We ran hybrid DFT (HSE06) on cubic erbium copper antimonide Er₃Cu₃Sb₄ [No. 220] (remark: 4f levels left out) and found that its calculated band gap E_g is 0.66 eV.
When tetragonal scandium indium sulfide Sc₃InS₆ [No. 141] is calculated with hybrid DFT (HSE06), the calculated band gap E_g is 1.86 eV.
When K2CrO3 [C2/c] is calculated with hybrid DFT (HSE06), the calculated band gap E_g is 3.50 eV.
We ran hybrid DFT (HSE06) on cubic potassium lead telluride K₂Pb₂Te₃ [No. 199] and found that its calculated band gap E_g is 1.38 eV.
When cubic magnesium nickel oxide Mg₃NiO₄ [No. 221] is calculated with hybrid DFT (HSE06), the calculated band gap E_g is 5.09 eV.
When rhombohedral Mg2 Se1 Te1 [No. 160] is calculated with DD-r²SCANH with spin-orbit coupling, the calculated band gap E_g is 3.16 eV.
We ran hybrid DFT (HSE06) on tetragonal Cd1 Ge2 P4 Zn1 [No. 82] and found that its calculated band gap E_g is 1.86 eV.
We ran DFT (r2SCAN) on cubic H1 N8 Ti8 [No. 216] (spin-unpolarized) and found that its calculated band gap E_g is 0.00 eV.
When monoclinic Ca1 N10 Si7 [No. 7] is calculated with hybrid DFT (HSE06), the calculated band gap E_g is 5.10 eV.
When CaSiF6 [Fm-3m] is calculated with DFT (r2SCAN), the calculated band gap E_g is 8.33 eV.
When cubic lead tin telluride PbSn₃Te₄ [No. 221] is calculated with hybrid DFT (HSE06) (remark: without spin-orbit coupling), the calculated band gap E_g is 0.21 eV.
Experiment gives CsLaZnTe3 (Cmcm) a band gap of 2.12 eV (orthorhombic, approximate). When orthorhombic cesium lanthanum zinc telluride CsLaZnTe₃ [No. 63] is calculated with DFT (r2SCAN), the calculated band gap E_g is 1.97 eV.
We ran hybrid DFT (HSE06) on perovskite potassium magnesium fluoride [No. 221] and found that its calculated band gap E_g is 9.72 eV.
We ran hybrid DFT (HSE06) on monoclinic strontium calcium titanium oxide Sr₃CaTi₄O₁₂ [No. 5] and found that its calculated band gap E_g is 3.61 eV.
Measurements on CuGaO2 (R-3m) find a band gap of 2.55 eV (powder, optical absorption). When 3R-copper gallium oxide is calculated with r²SCANh, the calculated band gap E_g is 2.19 eV.
We ran hybrid DFT (HSE06) on tetragonal intermetallic Sr₅Cd₃ [No. 140] and found that its calculated band gap E_g is 0.00 eV.
We ran r²SCAN+rVV10 on monoclinic As3 Cs1 O8 [No. 15] and found that its calculated band gap E_g is 3.41 eV.
We ran hybrid DFT (HSE06) on Ge2As2Se5 [P-3m1] and found that its calculated band gap E_g is 0.60 eV.
When trigonal cadmium indium sulfide Cd₃In₂S₆ [No. 156] is calculated with hybrid DFT (HSE06), the calculated band gap E_g is 1.48 eV.
We ran hybrid DFT (HSE06) on NaRhSe2 [R-3m] and found that its calculated band gap E_g is 1.63 eV.
When tetragonal strontium calcium zinc oxide Sr₄Ca₁₁ZnO₁₆ [No. 139] is calculated with r²SCAN0, the calculated band gap E_g is 6.09 eV.
When rhombohedral lanthanum yttrium titanium oxide La₃YTi₄O₁₄ [No. 166] is calculated with hybrid DFT (HSE06), the calculated band gap E_g is 4.52 eV.
When orthorhombic barium samarium cobalt oxide BaSm₂CoO₅ [No. 71] is calculated with r²SCAN+U (remark: 4f levels left out), the calculated band gap E_g is 2.30 eV.
When monoclinic Ag24 Nb1 P7 Se32 [No. 8] is calculated with r²SCANh, the calculated band gap E_g is 1.52 eV.